According to SevenNet-l3i5 (machine-learned potential), O4 Ta1 V1 [P-4m2] (remark: without LO-TO splitting) has a top optical phonon of 634 cm⁻¹. According to DFT-PBEsol, a sheet of Fe2SbPSe6 (+6% biaxial strain in its plane) has a density of states within about 0.2 eV of the Fermi level of 0.764 states/eV per atom, a spin polarisation near the Fermi level of -82.42 %, a largest spin moment on one atom of 0.879 μB, an energy relative to the unstrained cell of 66.00 meV/atom and a mean in-plane stress, positive in tension of 4.539 N/m. At the DFT-r2SCAN level, Pb2 Pt1 [P31m] shows a volume of 26.1 Å³ per atom. According to r2SCAN+rVV10, Pt1 Se4 Sn1 [P-3m1] has a density of states within about 0.2 eV of the Fermi level of 0.114 states/eV per atom. At the HSE06@PBE level, Al2 Mg3 N4 [C2/c] (-1.5% (010) biaxial strain) shows a calculated smallest direct gap of 4.151 eV. At the DFT-PBEsol level, Co1 Ir3 Si4 [Pm] (in the unit cell of CoNi₃Si₄) shows a density of states at the Fermi level of 0.455 states/eV per atom. According to PBE0@PBE, MgGeO₃ (magnesium metagermanate) [P4mm] (at 0.5 GPa) has a calculated band gap of 3.84 eV. In the lab, MgGeO3 (Pbca) at ambient pressure shows an optical gap of 5.68 eV (polycrystal, 295 K, diffuse reflectance). At the DFT-PBEsol level, Au1 H4 Na3 O4 [Cm] shows a volume of 10.3 Å³ per atom.